Simulation summary

Formula & Symmetry & Case & Theory & Remark & Result & experimental value \\
\hline
Nb7O8 & Cmmm & (010) surface plane & r2SCAN & - & electron work function 3.0 eV & - \\
Zn2FeScO5 & P-3m1 & - & r2SCAN+U & - & μ₀M (noncollinearity allowed) 0.00 T; energy gain of the most stable spin configuration, collinear or otherwise, over ferromagnetic alignment 244 meV per magnetic atom & - \\
rock salt titanium nitride & Fm-3m & - & the RPA on the bulk modulus (on r2SCAN's orbitals) & - & bulk modulus in the random-phase approximation 284 GPa & bulk modulus = 282 GPa (powder, radial X-ray diffraction in a diamond-anvil cell at 54.7 degrees) \\
Na2CrMoO4 & P2/m & - & r2SCAN+U & - & shear modulus μ 76 GPa; Young's modulus (Y) 189 GPa & - \\
Mn2TaO6 & P42nm & - & r2SCAN & - & volumetric mass density 6.86 g/cm³; E_hull (compound itself excluded from the hull) 17 meV per atom; cohesive energy of the solid 5.93 eV per atom & - \\
NaRuO(AsO4) & C2/c & - & r2SCAN & - & net magnetic moment μ 0.0 μB/atom & - \\
ReSi18N30H11 & P1 & - & HSE06 & - & theoretical E_gap 2.0 eV & - \\
Li2Co2Rh2Ga5 & Pmmn & - & r2SCAN & the magnetic order is undecided & net magnetic moment μ 0.3 μB/atom & - \\
CaFe2O4-type NaRu2O4 & - & - & r2SCAN & - & volume per atom 11 Å3/atom & - \\
La2SnO5 & Pccn & - & r2SCAN+rVV10 & - & volume per atom 14 Å3/atom & - \\
Pd2CoSb & I4/mmm & double counting: fixed, bands: r2scan, kelvin: 600 & r2SCAN+DMFT at 600 K with a fixed double counting & - & proportion of states on the magnetic ions at the poorer edge of the DMFT band gap, defined as 0 if the gap is absent or set by a broad band 0.00 % & - \\
Sr3RuCu2 & P63/mcm & - & r2SCAN & - & volume per atom 31 Å3/atom & - \\
Pd3Te2 & Ia-3d & - & r2SCAN & - & ΔEf -0.2 eV per atom & - \\
LiMn2O4 (lithium manganese oxide) & Imma & - & r2SCAN+U & - & shear modulus μ 67 GPa; Young's modulus (Y) 171 GPa & LiMn2O4 (phase not stated): Young's modulus = 95.73 GPa (polycrystal, highly (111)-oriented wafer) \\
HgBeSe2 & P42/m & - & r2SCAN+rVV10 & - & volume per atom 27 Å3/atom & - \\
AlCrO4F & C2/c & - & r2SCAN+rVV10 & - & volumetric mass density 3.26 g/cm³; E_hull (compound itself excluded from the hull) -30 meV per atom; cohesive energy of the solid 5.37 eV per atom & - \\